Calculated properties

B2 iron monoaluminide
functional: PBE+D3
isotropic shear modulus: 109 GPa
aggregate Young's modulus: 274 GPa
aggregate Poisson's ratio: 0.260
elastic tensor component C11: 277 GPa
elastic tensor component C12: 147 GPa
elastic tensor component C13: 147 GPa
experiment: Young's modulus = 260 GPa

6H-B phase of NiBa₃Sb₂O₉
functional: PBE+U
lattice parameter a: 5.870 Å
lattice parameter c: 14.528 Å
experiment: a = 5.837, c = 14.392 Å (diffraction)

Mg7Si4O14(OH)2 (space group C2)
functional: BEEF-vdW
heat of formation: -2.62 eV atom⁻¹

In₃CuK₂Se₆ (space group C2/c, #15)
functional: revPBE
computed Eg^dir: 0.68 eV

Nb₂CuTl₃Se₁₂ (space group P2₁/c, #14)
functional: vdW-DF-cx
lattice parameter a: 9.513 Å
unit cell dimension b: 13.139 Å
lattice parameter c: 16.768 Å
unit-cell angle β: 117.89 °

MgTe2O5 (space group Pbcn)
functional: r²SCAN
heat of formation: -1.60 eV atom⁻¹

V2AlC MAX phase (space group P63/mmc)
functional: PBE0
lattice parameter a: 2.869 Å
lattice parameter c: 13.012 Å
experiment: a = 2.916, c = 13.13 Å

α-manganese sulfate
functional: PET-OMATPES (a learned potential that was trained on r2SCAN), at its own relaxed structure and not DFT's
V/N: 11.9 Å3/atom
experiment: volume = 12.09 Å³/atom (diffraction)

wurtzite cadmium sulfide (space group P6₃mc, #186)
functional: vdW-DF2
isotropic shear modulus: 15.1 GPa
aggregate Young's modulus: 40.8 GPa
aggregate Poisson's ratio: 0.353
elastic tensor component C11: 67.4 GPa
elastic tensor component C12: 38.3 GPa
elastic tensor component C13: 31.7 GPa
experiment: shear modulus = 15 GPa (hexagonal, polycrystal, 293 K), Young's modulus = 45 GPa, Poisson's ratio = 0.364 (isotropic average of measured elastic constants), C11 = 90.7 GPa, C12 = 58.1 GPa (hexagonal, single crystal, constant electric field), C13 = 46.16 GPa (hexagonal, single crystal, 298 K)

alpha-potassium bifluoride (space group I4/mcm, #140)
functional: r2SCANh
V/N: 13.2 Å3/atom
experiment: volume = 13.68 Å³/atom (diffraction)

rock-salt AgF (space group Fm-3m)
functional: vdW-DF-cx
remark: without LO-TO splitting
highest optical phonon frequency at Γ: 191 cm-1
experiment: zone-centre TO phonon = 176 cm⁻¹ (low temperature)

La₁₀OSe₁₄ (space group I4₁/acd, #142)
functional: vdW-DF-cx
V/N: 26.1 Å3/atom
experiment: volume = 26.52 Å³/atom (153 K, diffraction)